Simulation summary

Sn_B (site 1 of 2) in BN (space group P-6m2) (1 in every 18 substituted) was studied in revTPSS, where its theoretical largest energy gap near the Fermi level equals 2.852 eV and its theoretical ε(lowest unoccupied) − ε(highest occupied) equals 0.491 eV. Measurements on undoped BN (P-6m2) find an optical gap of 6.04 eV (deep-UV cryogenic micro-photoluminescence of the exciton). Within LDA, Sc4ZrTi2O12 (space group R-3) is found to have an electron band mass of 2.37 m_e.